DFT results

HISS run on Ba2ZnS3 (Pnma), +1.6% biaxial strain in the (001) plane finished: calculated Eg = 3.27 eV [expt.: unstrained Ba2ZnS3 (Pnma): band gap 3.18 eV (powder, optical absorption spectrum)]